Compound, Space group, Method, E_f [eV/atom], experiment
O₁₅V₈, C2/m, DFT-r2SCAN, -2.6, "O15V8 (P-1): formation enthalpy -5490 kJ/mol (powder, 298.15 K, combustion calorimetry)"